{"compound": "CdHgZn2Se4", "space_group": "Pm", "method": "SevenNet-l3i5+D3(BJ) (machine-learned potential)", "V/N [Å³ per atom]": 25.7}
{"compound": "Zn5Sc3", "space_group": "No. 65", "method": "PET-OMAD-S (machine-learned potential)", "V/N [Å³ per atom]": 16.9}
{"compound": "CuInTe2", "space_group": "No. 31", "system": "-3% biaxial strain in the (001) plane", "method": "r2SCAN", "V/N [Å³ per atom]": 29.7, "measured": "unstrained CuInTe2 (I-42d): volume = 29.33 Å³/atom (diffraction)"}
{"compound": "Sr2BiNbO6", "space_group": "No. 12", "method": "MACE-MPA-0 (machine-learned potential)", "V/N [Å³ per atom]": 15.4}
{"compound": "YTaGa", "space_group": "P4/nmm", "method": "HSE06", "V/N [Å³ per atom]": 21.9}
{"compound": "CaPt2GaSi", "space_group": "No. 129", "method": "SOGGA", "V/N [Å³ per atom]": 17.5}
{"compound": "rhombohedral graphite (C)", "space_group": "R-3m", "system": "-0.5% uniaxial strain along [11-20]", "method": "rev-vdW-DF2", "V/N [Å³ per atom]": 8.7, "measured": "unstrained C (R-3m): volume = 8.74 Å³/atom (diffraction)"}
{"compound": "La2PdCuO6", "space_group": "R-3", "method": "mBEEF", "V/N [Å³ per atom]": 12.3}
{"compound": "C7H9NO2Se", "space_group": "No. 1", "method": "r²SCAN+D3(BJ)", "V/N [Å³ per atom]": 9.7}
{"compound": "SiC", "space_group": "No. 156", "system": "+1% uniaxial strain along [1-100]", "method": "Vashishta (force field)", "V/N [Å³ per atom]": 10.3, "measured": "unstrained SiC (51-layer polytype, R3m): volume = 10.34 Å³/atom (diffraction)"}
{"compound": "ZrTiNi2Si2", "space_group": "No. 160", "method": "PBEsol", "V/N [Å³ per atom]": 15.0}
{"compound": "SnSi2O6", "space_group": "No. 21", "system": "+1.2% biaxial strain in the (001) plane", "method": "rigid-ion Morse (force field)", "V/N [Å³ per atom]": 16.9}